formula, symmetry, system, method, calculated energy gap [eV], experiment
CuAl2Se3Cl, Cm, -, HSE06, 2.52, -
TeO3, R-3c, +1.6% biaxial strain in the (10-10) plane, rMS-RPBEl, 1.22, "unstrained TeO3 (VF3-type rhombohedral (phase I, beta-TeO3), R-3c): band gap = 3.25 eV (powder)"
CaAg2SiSTe3, Cm, -, HSE06, 1.97, -
Ba4Hg2BiAsSb2, Pm, -, HSE06, 0.36, -
InZn2, R-3m, -, HSE12s, 0.00, -
Zn6Se5O, Pm, with the lattice vectors of Zn6S5O, r2SCAN50+SOC, 3.70, -
GaGeO3, P-31m, -, DD-PBE0, 4.85, -
Sn3PbS8, P422, -, HSE06, 0.00, -